Simulation summary

In experiments on BaSe (Fm-3m), the zone-centre LO phonon is 156 cm⁻¹. Calculations on B1 BaSe with PBE+D3 yield a NAC-corrected ω_max at Γ of 170 cm⁻¹ and a zone-center LO phonon frequency of 170 cm⁻¹.
As measured, PbSe (Fm-3m) has a formation enthalpy of -102.9 kJ/mol (298 K). Calculations on rock-salt PbSe (Fm-3m) with LAK yield an E_form of -0.7 eV atom⁻¹.
As measured, In2Li2SiSe6 (Cc) has a band gap of 2.54 eV (powder). Calculations on In2Li2SiSe6 (Cc) (using the r2SCAN-rVV10 relaxed structure) with LC-ωPBE yield a computed E_gap of 7.1 eV.
Measurements on Be2BO4H (Pbca) find a refractive index of 1.5873 (hambergite, orthorhombic, at 589 nm, biaxial crystal) and a size of the birefringence of 0.072 (hambergite, single crystal, at 589 nm, natural mineral). With B3LYP, we obtain for Be2BO4H (Pbca) (remark: of the electrons alone, at long wavelengths) an index of refraction (n) of 1.57 and a birefringence δ of 0.0728.